crystal; symmetry; system; observed; method; remark; V/N [A^3/atom]
C3 Ge4 Si7; Imm2; P = 5 GPa; -; PBEsol; -; 15.2
Bi2OSe2; P4/nmm; -; -; vdW-DF-cx; -; 24.4
Ge4 Ta1 V1; Pmc2_1; -; -; r2SCAN; -; 16.0
As3 B4 Sb1; P-43m; -; -; PBE; -; 15.0
B1 C2 Hf2 Zr1; P3m1; uniaxially strained by +2% along [0001]; -; PET-OMAD-S (machine-learned potential); -; 13.0
Hg2 S1 Se1; R3m; -; -; LDA; -; 26.3
Ag1 Cd4 Ga2 Ir1; R3m; -; -; optB88-vdW; -; 20.6
Pb3HfZr2O9; Cmmm; -; -; MACE-MPA-0 (machine-learned potential); -; 14.8
O6 Sn5; P2_1/c; uniaxially strained by -1% along [001]; -; PBE+D3(BJ); -; 17.4
Sr2ScTaO6; P4/mmm; -; -; SevenNet-0 (machine-learned potential); -; 13.7
In2PAs; P-4m2; +2.25% biaxial strain in the (001) plane; -; PBEsol; -; 27.1
alpha-Ga4GeO8; -; -; volume 10.84 Å³/atom (diffraction); PBEsol; -; 10.9
gaspéite (nickel carbonate); -; -; volume 9.05 Å³/atom (diffraction); r2SCAN; -; 8.9
orthorhombic magnesium silicon nitride; -; -; -; LDA; -; 10.5
Na1 Nb1 S1 Se1; P-6m2; -; -; MACE-MPA-0 (machine-learned potential); -; 19.6
O12 Ru2 Sr6 Zn1; C2/m; -; -; PET-OMat-S+D3(BJ) (machine-learned potential); -; 14.0
Mo1 N2 W1; Pmm2; biaxially strained by -1% in the (100) plane; -; PBEsol; -; 9.9
Ge1 Ta1; P6_3/mmc; -; -; LDA; -; 21.0
Hf1 In2 Si2 Zr1; P-3m1; -; -; SevenNet-0 (machine-learned potential); -; 19.5
Au2 Bi1 S4 Sb1; Cc; -; -; PBE; -; 34.0
wurtzite zinc selenide; -; biaxially strained by +1.2% in the (10-10) plane; unstrained ZnSe (P63mc): volume 22.39 Å³/atom (diffraction); PET-OMAD-S (machine-learned potential); -; 22.7
Pb2 S1 Se1; P-1; -; -; PBEsol; doubtful: it relaxed to a cell whose proportions differ from the given one's by over 8%; 26.9
Cl1 Cs1 Ge1 I2; P4/mmm; -; -; PET-MAD-S 1.6 (machine-learned potential); -; 37.6
S3 Se3 Sn2 Ti1; P3m1; biaxially strained by +2.4% in the (0001) plane; -; PET-OMat-S+D3(BJ) (machine-learned potential); -; 23.3